Calculated properties

When GeSe (orthorhombic layered, Pnma) is measured, the ionisation energy is 5.48 eV (XPS). When a two-dimensional structure of alpha-GeSe [Pnma] (4-layer slab) is calculated with rev-vdW-DF2, the ionisation energy is 4.72 eV. We ran PBE+D3(BJ) on the (100) face of Al3N2As [Imm2] (8.2 Å thick) and found that its theoretical E_g is 1.47 eV. When ordered MoS1.5Se0.5 [Pm] is calculated with r2SCAN+D3(BJ), the E_form is -0.99 eV atom⁻¹. When CuY [Pm-3m] is calculated with DFT (PBE), the electronic DOS in a window of about ±0.4 eV centered on the Fermi energy is 0.726 states/eV per atom, the directionally averaged bare plasma frequency is 5.050 eV and the mean ρ_0 × λ over crystal directions is 11.62 10⁻¹⁶ Ω m².